With DFT-r2SCAN, we obtain for hexagonal TiNb₃B₈ (#191) a cell volume per atom of 9.1 Å^3/atom.

Calculations on monoclinic BaMn₂O(PO₄)₂ (#5) with r²SCAN+U yield a r2SCAN+U BTE phonon MFP at 50% thermal conductivity accumulation at 300 K of 13.5 nm and a four-phonon contribution to the total scattering rate of heat-carrying phonons at 300 K (BTE, r2SCAN+U) of 14.4 %.

Calculations on rhombohedral KHoO₂ (#166) (gap: own, wavelength: 589, thickness: 500) with r²SCAN with independent particles and r²SCANh's gap, at long wavelengths yield an independent-particle refractive index in the long-wavelength limit of 1.82 and a long-wavelength birefringence in the independent-particle approximation of 0.071.

With Boltzmann equation in r²SCAN, we obtain for spinel mercury thioindate a fractional contribution of intermode tunnelling to κph at T = 300 K from the phonon Boltzmann equation in r2SCAN of 17.25 %, a ratio of κL in the most conductive direction to that in the least conductive at 300 K (Boltzmann transport, r²SCAN) of 1.00, a lowest directional κL at 300 K (r2SCAN, phonon BTE) of 1.59 W m⁻¹ K⁻¹, a mean ratio of phonon line width to phonon frequency at 300 K (DFT-BTE, r2SCAN) of 3.86 % and a r²SCAN-calculated mean κph at 300 K of 1.59 W m⁻¹ K⁻¹.

With DFT-r2SCAN, we obtain for rhombohedral Cu₃Zr₃Te₈(01-15) (#166) a surface energy per unit area of 0.25 J/m2.

Calculations on ScGaN2 (Pmc21) with DFT-HSE06 yield a computed E_gap of 3.66 eV.

Calculations on rhombohedral FeCo₆ (#148) with DFT-r2SCAN yield a total magnetic moment per atom of 1.94 μB per atom.

Calculations on monoclinic Tl₄ThSe₄ (#12) with DFT-r2SCAN yield an EPC constant λ at an n-type doping level of 0.05 electrons/atom (r2SCAN) of 0.48, an Allen-Dynes logarithmic average frequency ωln for n-type doping of 0.05 carriers per atom, calculated with r2SCAN of 5.1 meV, a superconducting Tc from an anisotropic r2SCAN calculation with 0.05 extra electrons/atom of 0.6 K and a r2SCAN superconducting Tc for n-type doping of 0.05 electrons/atom of 0.5 K.

With DFT-r2SCAN, we obtain for hexagonal Pd₂InTe (#187) a bulk modulus B0 of 107 GPa.

With DFT-HSE06, we obtain for triclinic PdTeI₂ (#2) a computed E_gap of 0.56 eV.

With DFT-r2SCAN, we obtain for CuHgTeI (Pna21) a crystal density of 6.79 g/cm3, an energy relative to the most stable decomposition products of 24 meV atom⁻¹ and a cohesive energy of 2.19 eV atom⁻¹.

Calculations on orthorhombic Y₂GaTe (#63) (temperature: 300) with Boltzmann equation in PET-OMat, on a structure that the potential relaxed and DFT didn't (remark: without scattering by electrons or spins; metallic, and in good metals electrons carry most of the heat; the lattice part leaves out scattering by electrons, so may be too high) yield a lattice contribution to the thermal conductivity along b at 300 K (Boltzmann transport, ML interatomic potential) of 3.49 W m⁻¹ K⁻¹ and a lattice thermal conductivity along the c axis at 300 K (BTE, MLIP) of 9.21 W m⁻¹ K⁻¹.

Calculations on monoclinic bismuth iron molybdate with r²SCAN+U yield a ΔHf of -1.74 eV atom⁻¹.

With r²SCAN+rVV10, we obtain for rhombohedral Ba₂Mg(BO₃)₂ (#166) a ΔHf of -3.08 eV atom⁻¹.

Experiment gives BiTaO4 (P-1) a band gap of 3.06 eV (powder, UV-vis diffuse reflectance). Calculations on orthorhombic bismuth orthotantalate (BiTaO₄) (#52) with DFT-HSE06 yield a computed E_gap of 4.47 eV.

With DFT-r2SCAN, we obtain for tetragonal Hf₂CuSi₂(221) (#127) a surface energy per unit area of 1.88 J/m2.